Calculated properties

elemental silicon [C2/m] by GFN1-xTB (tight binding) => cell volume per atom 22.9 A^3/atom [measured: Si (Fd-3m): volume = 20.02 Å³/atom (diffraction)]
BeGa2Te4 [I-4], +2% biaxial strain in the (001) plane, other dimensions held by PBEsol+D3(BJ) (remark: doubtful) => average electron effective mass 0.25 m₀